rhombohedral CoFe3Li4O8 in R-3m, rhombohedral, +1% uniaxial deformation along [0001] by DFT (PBEsol) (remark: doubtful) => density of states within about 0.4 eV of the Fermi energy 0.484 states/eV per atom
monoclinic MoWSi4 in P2, monoclinic, (010) biaxial strain, ε = -0.8% by MS2 (remark: doubtful: so small a gap may close between the k-points) => theoretical band-gap energy 0.03 eV
triclinic GaAl5As4Sb2 in P1, triclinic, +2% biaxial strain parallel to (100), zero out-of-plane strain by PBE0@PBE => theoretical Eg (direct) 1.967 eV
orthorhombic iron digermanide (FeGe2) in Fmmm, orthorhombic, shear strain of +4.5% between the [100] and [001] directions by DFT (PBEsol) => net magnetization 0.00 Bohr magnetons per atom
monoclinic Ge5S2Se3 in C2/m, monoclinic, pressure: 1.5 GPa by DFT (r2SCAN) => lattice parameter a 12.87 angstrom, cell parameter along the b axis 3.882 angstrom, c-axis length 9.491 angstrom, density ρ 5.344 g/cm^3, ⟨dNN⟩ 2.708 angstrom, minimum first-shell distance around S 2.684 angstrom
vacancy-ordered double perovskite Cs2SnCl6 in Fm-3m, +1.2% biaxial strain in the (001) plane by vdW-DF-cx (remark: doubtful) => directional harmonic mean hole mass ⟨1/mh*⟩⁻¹ 1.691 m_0
Co2FeSi in Fm-3m by RPBE => Fermi velocity averaged over the Fermi surface 3.384 10⁵ m/s, maximum spin magnetic moment on a single atom 2.865 μB [measured: ordered moment = 2.6 μB (L2_1 full Heusler, for Fe, 300 K, XMCD at L2)]
fcc copper by PBE+D3 => density of states within about 0.2 eV of the Fermi energy 0.297 states/eV per atom, Fermi velocity averaged over the Fermi surface 10.92 10⁵ m/s
tetragonal Ti2SnN2O in I4mm, tetragonal by LAK => theoretical band-gap energy 0.00 eV
rhombohedral TiCrSiN in R3m, rhombohedral by DFT (PBEsol) => volume 11.4 A^3/atom
CuZn3Sn2 in Pmm2, +0.5% biaxial strain in the (100) plane by DFT (LDA) => density of states within about 0.2 eV of the Fermi energy 0.294 states/eV per atom, half-trace of the in-plane stress tensor (compression negative) 0.859 GPa
In2GaAlO6 in P-6m2, +2% uniaxial strain along [0001] by MACE-MPA-0 (machine-learned potential) => energy difference ΔE with respect to the unstrained lattice 2.956 meV per atom, tension-positive uniaxial stress 4.054 GPa
tetragonal AlCd7 in P4/mmm, tetragonal by PET-OMat-S (machine-learned potential) => elastic tensor component C11 57.69 GPa, elastic tensor component C12 31.81 GPa, elastic tensor component C13 32.01 GPa, elastic tensor component C33 58.96 GPa, elastic tensor component C44 -5.08 GPa
orthorhombic SnLi4SiSb4 in Amm2, orthorhombic by DFT (PBE) => density of states within about 0.2 eV of the Fermi energy 0.290 states/eV per atom
wurtzite ZnS in P63mc by DFT (PBEsol) => volume 19.3 A^3/atom [measured: volume = 19.81 Å³/atom (diffraction)]
Pb2TiSnO6 in P4/mmm by DFT (PBE) => volume 13.3 A^3/atom